Calculated properties

Q: What does r2SCAN+U, by a search for non-collinear orders give for Li2MnRh2O5 (P3m1)?
A: The net moment with spins free to turn is 0.00 μB per formula unit.

Task: estimate the DFT (r2SCAN) result for triclinic Zn4CO (P1, no. 1).
Answer: net magnetic moment 0.0 μB/atom

Q: What does HSEsol give for tetragonal HgLi4S3 (P-4m2, no. 115)?
A: The volume is 18 Å³/atom.

Task: estimate the r2SCAN+rVV10 result for tetragonal MgPNS2 (I41cd, no. 110).
Answer: computed least direct gap 3.87 eV

Task: estimate the AFQMC on cohesion (with the RPA's size correction) result for rhombohedral CuSrLi3S3 (R3m, no. 160).
Answer: cohesive energy by AFQMC 3.89 eV per atom and share of the cohesive energy that comes from correlation 32 %

Task: estimate the r2SCAN+rVV10 result for orthorhombic Cu2AgSe2 (Pmma, no. 51).
Answer: net magnetic moment 0.0 μB/atom

Experimentally, AlF3 (R-3c) has a bulk modulus of 53.06 GPa (powder, 295 K, diamond-anvil X-ray diffraction).
Task: estimate the DFT (r2SCAN) result for hexagonal aluminum fluoride (P6322, no. 182).
Answer: bulk modulus 104 GPa

Q: What does DFT (r2SCAN) give for orthorhombic CrTaC (Pmmn, no. 59)?
A: The volume is 12 Å³/atom.

Q: What does DFT (r2SCAN) give for monoclinic Au2Si3Bi (P21/m, no. 11)?
A: The formation energy is 0.1 eV/atom.

Task: estimate the r2SCAN+rVV10 result for orthorhombic HfAl2Se5 (Cmcm, no. 63).
Answer: net magnetic moment 0.0 μB/atom

Q: What does DFT (r2SCAN) give for orthorhombic PdCoCrSrP3 (Pnnm, no. 58)?
A: The net magnetic moment is 0.0 μB/atom.

Q: What does DFT (r2SCAN) give for monoclinic VZrTbO6 (Pc, no. 7)?
A: The volume is 12 Å³/atom.